DFT results

As₄Cu₃Y₂ (I4/mmm) was studied in r2SCAN+rVV10, where its magnetization M equals 0.00 μB per atom.

Cu₃Ni₄O₇ (P1) was studied in r2SCAN+U, where its magnetization M equals 0.00 μB per atom.

OSc₃V (P4/mmm) was studied in DFT (r2SCAN), where its magnetization M equals 0.00 μB per atom.

Hf4Zr3GeO16 (I-4m2) was studied in hybrid DFT (HSE06), where its calculated E_gap with SO coupling equals 5.65 eV, its density equals 8.37 g/cm3 and its E_compound − E_competing phases equals 47 meV/atom.

Within r2SCAN+rVV10, AsMnTbTe (Pmmn) is found to have a mean atomic volume of 24.9 Å^3/atom.

CrGdNiSi₄Sm (Pmmn) (U: 5, valence: 3, element: Sm) was studied in r2SCAN+U, with Sm³⁺ and U = 5 eV (remark: with that U on Sm alone), where its energy position of the topmost occupied 4f state from r²SCAN+U equals -5.3 eV and its position of the lowest unoccupied 4f level (r2SCAN+U) equals 0.30 eV.

Within r2SCAN+rVV10, Al₂F₄Se (Cmmm) is found to have an E_f of -2.98 eV per atom.

Within r2SCAN+U, CrMoO₆Ti (P2₁/c) is found to have a mean atomic volume of 10.5 Å^3/atom.

chromium(IV) fluoride (CrF₄) (C2/c) was studied in r2SCAN+U+rVV10, where its E_f equals -2.60 eV per atom. Experiment gives CrF4 (phase not stated) a formation enthalpy of -298 kcal/mol, or -2.58 eV/atom (298 K).

Within r2SCAN+rVV10, Bi₄KNaO₁₂V₂ (P1) is found to have a mean atomic volume of 15.8 Å^3/atom.

Mn₃NNi₂ (P4₁32) was studied in DFT (r2SCAN), where its shear modulus equals 86 GPa and its Young's modulus (Y) equals 217 GPa.

Bi2VO4 (C2/c) was studied in r2SCAN+U+rVV10, where its magnetization M equals 0.00 μB per atom.

Fe₄O₉Ra₃ (Im3̄) was studied in r2SCAN+U, where its highest magnetic moment on any atom equals 4.04 μ_B, its magnetic polarization J equals 0.10 T and its E(lowest non-FM order) − E(FM) equals -245 meV per magnetic atom.

Co₂MgO₃ (Cmmm) was studied in hybrid DFT (HSE06), where its highest magnetic moment on any atom equals 2.61 μ_B, its magnetic polarization J equals 0.00 T and its E(lowest non-FM order) − E(FM) equals -75 meV per magnetic atom.

Cr₂Li₂Se₅Sr (P2/c) was studied in DFT (r2SCAN), where its mean atomic volume equals 21.3 Å^3/atom.

O₂₀Tc₃Ti₆V (I4₁md) was studied in r2SCAN+U, where its E_compound − E_competing phases equals 13 meV/atom.

Within DFT (r2SCAN), S₃ScY (Pnma) is found to have a first-step O₂ uptake by mass of 7.0 %.

AlLaMgTe₄ (I4̄) was studied in r2SCAN+rVV10, where its density equals 5.18 g/cm3, its E_compound − E_competing phases equals 80 meV/atom and its cohesive energy (E_coh) equals 3.92 eV per atom.

BaCu₃Ga₅ (P2₁/c) was studied in DFT (r2SCAN), where its magnetization M equals 0.00 μB per atom.

Ca₂Cu₂S₃ (P6₃/mmc) was studied in DFT (r2SCAN), where its mean atomic volume equals 18.8 Å^3/atom.

BNb₄ (Pmmn) was studied in DFT (r2SCAN), where its density equals 8.27 g/cm3, its E_compound − E_competing phases equals 26 meV/atom, its cohesive energy (E_coh) equals 6.71 eV per atom and its Fermi-level density of states equals 0.91 per eV per atom.

Within derived from DFT (r2SCAN), orthorhombic barium metasilicate is found to have a band gap of the r2SCAN starting point for G0W0 of 5.36 eV.

Within DFT (r2SCAN), Zn3RuSe8 (R-3) is found to have a mean atomic volume of 20.1 Å^3/atom.

Ga₂O₄SnV (P1) was studied in r2SCAN+U+rVV10, where its highest magnetic moment on any atom equals 2.12 μ_B, its magnetic polarization J equals 0.00 T, its magnitude of the spin polarization at the Fermi level equals 0.00 % and its E(lowest non-FM order) − E(FM) equals -143 meV per magnetic atom.

alpha-magnesium sulphate was studied in G₀W₀@r2SCAN, before the exciton, where its calculated G₀W₀ quasiparticle gap (excitonic effects neglected) equals 9.80 eV.

Within QSGW with the vertex, half-Heusler GeIrTa is found to have a vertex-corrected QSGW band gap of 1.38 eV and a minimum vertical gap Eg,dir at the vertex-corrected QSGW level of 2.05 eV. As measured, it has a band gap of 1.64 eV (cubic half-Heusler (LiAlSi-type), ceramic, 300 K, UV-vis diffuse reflectance).

The (110) surface of CaCdO2 (P4/mmm) was studied in DFT (r2SCAN), where its surface energy γ equals 0.76 J/m2.

Within r2SCAN+rVV10, IrRuSe₆Ta (Pmn2₁) is found to have a mean atomic volume of 21.4 Å^3/atom.

InMn₂Te₅Ti (P3) was studied in r2SCAN+rVV10 (remark: the magnetic order is undecided), where its magnetization M equals 0.16 μB per atom.

Al₃NO₃ (R3̄m) was studied in hybrid DFT (HSE06), where its calculated smallest direct gap equals 5.86 eV.

Within DFT (r2SCAN), AlB₄Hf (Pbam) is found to have a mean atomic volume of 9.2 Å^3/atom.

half-Heusler RhSbTi (F4̄3m) was studied in DFT (r2SCAN), where its E_f equals -0.94 eV per atom.